r²SCAN run on Ge2LaPd2 [I4/mmm, #139], +2% uniaxial strain parallel to [100] finished: volume per atom = 19.6 A^3/atom
MACE-MPA-0 (machine-learned potential) run on Sr2ZrTiO6 [Pmm2] finished: volume per atom = 13.8 A^3/atom
PBE+D3(BJ) run on Ga2S3SeTl2 [P3m1, #156] finished: volume per atom = 24.9 A^3/atom
PBEsol run on RbKCu2O4 [Amm2], -0.8% biaxial strain in the (001) plane finished: volume per atom = 18.2 A^3/atom
PET-OMAD-S (machine-learned potential) run on thiospinel CuIr2S4 [Fd-3m, #227], under biaxial strain of -1.5% in the (001) plane finished: volume per atom = 16.5 A^3/atom; vs observed: unstrained CuIr2S4 (Fd-3m): volume = 17.05 Å³/atom (295 K, diffraction)
PBE run on Ag2GaPt [F-43m, #216] finished: volume per atom = 16.5 A^3/atom
EAM (force field) run on B2 cobalt aluminide, at 12 GPa finished: volume per atom = 10.2 A^3/atom
SevenNet-l3i5 (machine-learned potential) run on Mn3Fe9Co4 [Pmmm], +0.75% uniaxial strain along [001] finished: volume per atom = 11.4 A^3/atom